DFT results

According to revPBE, trigonal NiCoPCl in #156 has an average volume per atom of 16 Å³ per atom. According to PBE, cubic NiIrRuCu in #216 has a calculated band-gap energy of 0.0 eV. At the PBEsol level, trigonal NiCoTiSi$_{6}$ in #156 (uniaxial strain ∥ [1-100]: -1%) shows an average volume per atom of 14 Å³ per atom. According to AM05, orthorhombic Fe$_{2}$KSe$_{3}$ in #63 has a density of states within about 0.4 eV of the Fermi energy of 0.771 states/eV per atom, a spin polarisation of the electronic states near the Fermi level of 14.08 % and a largest atomic spin magnetic moment of 2.513 μ_B. As measured, it has an ordered moment of 2.1 μB (for Fe, 5 K, neutron powder diffraction). According to GLLB-SC, CdZnSiTe4 in Ama2 has a directionally averaged hole effective mass (harmonic mean) of 0.353 m_0. At the PBEsol level, tetragonal FeMn in #129 (+0.75% equibiaxial strain in (001)) shows a lattice parameter a of 2.786 Å, a unit-cell parameter c of 5.610 Å, a mass per unit volume of 8.446 g/cm³, a nearest-neighbor distance averaged over all atoms of 2.397 Å, a shortest Fe nearest-neighbour distance of 2.412 Å and a d$_{max}$ from Fe to its first coordination shell of 2.441 Å. According to PBEsol, rhombohedral Al$_{3}$InP$_{2}$Sb$_{2}$ in #160 has an electron effective mass m* of 0.10 m_0. According to r2SCAN, tetragonal RuZrBa$_{2}$O$_{6}$ in #123 has a density of states within about 0.2 eV of the Fermi energy of 0.218 states/eV per atom and a spin polarisation of the electronic states near the Fermi level of -77.71 %.